Calculated properties

α-ditantalum carbide (No. 164) was studied in HSEsol, where its atomic volume equals 13.5 A^3/atom. When it is measured, the volume is 13.77 Å³/atom (293 K, diffraction).
Within r²SCAN, ScNiPt$_4$ (No. 65) is found to have a formation energy from the elements of -0.57 eV per atom.
Within r²SCAN, the (0 0 1) surface plane of Ti$_5$VGa$_6$ (No. 71) (film thickness 5.8 Å) is found to have a DOS within ~0.2 eV of E$_F$ of 0.995 states/eV per atom.
Within r²SCAN, Nb$_2$Mn$_3$Ge (No. 194) is found to have an atomic volume of 14.0 A^3/atom.
A neutral iridium vacancy defect in CaIr$_2$SiGe (No. 107) (calculated in a cell of 25 atoms) was studied in r²SCAN, where its average outward displacement of the defect's nearest neighbors equals -0.188 Å and its maximum change in position of a host atom equals 0.242 Å.
A neutral copper-on-zinc antisite defect in Mg$_3$Cu$_2$Zn$_2$P$_4$ (No. 164) (33-atom host supercell, chemical potentials taken from the elemental phases) was studied in HSE06 (remark: doubtful: it includes the strain energy of another functional's geometry), where its ΔE$_f$ equals 0.11 eV.
Within GGA-PBEsol, Ba$_2$ThAg$_2$Se$_5$ (No. 12) (remark: without LO-TO splitting) is found to have a maximum zone-center phonon frequency (no LO-TO splitting) of 201 1/cm.
Within r2SCAN+rVV10, lead at the gallium position in Zn$_2$GaNO$_2$ (No. 36) (site fraction 1/6) is found to have a substitutional energy of 3.94 eV.